Simulation summary

[DFT (PBEsol)] Pb₃HfTi₂O₉ (#123): heat of formation = -2.41 eV atom⁻¹
[DFT (PBEsol)] Ga₂PAs (#160), on the lattice of In2PAs (remark: without LO-TO splitting): highest Γ-point phonon frequency = 264 cm⁻¹
[DFT (PBEsol)] t-Te, +1.6% uniaxial strain along [1-100], other dimensions held: average nearest-neighbor distance = 2.906 Å, shortest Te–neighbor distance in the first coordination shell = 2.904 Å, d_max from Te to its first coordination shell = 2.910 Å
[DFT (PBEsol)] NaCl-type AgI: calculated minimum vertical band gap = 2.477 eV; vs lab value: AgI (P63mc): band gap = 2.8 eV
[DFT (PBEsol)] GeSi₂O₆ (#5), -1% uniaxial strain along [001]: unit-cell edge length a = 8.688 Å, lattice constant b = 4.928 Å, length of lattice vector c = 5.450 Å, D_calc = 3.199 g/cm3, average nearest-neighbor distance = 1.638 Å, shortest Ge–neighbor distance in the first coordination shell = 1.742 Å
[rigid-ion Morse (force field)] MgZnO₂ (#156), -1% biaxial strain in the (0001) plane: atomic volume = 11.8 Å3/atom
[DFT (LDA)] cubic SrF₂, -2% biaxial strain in the (110) plane (remark: without LO-TO splitting): highest Γ-point phonon frequency = 320 cm⁻¹; vs lab value: unstrained SrF2 (fluorite, Fm-3m): highest zone-centre phonon = 383 cm⁻¹ (300 K)
[DFT (r2SCAN)] TaNbO5 (Pmn21), +3% uniaxial strain along [001]: atomic volume = 14.1 Å3/atom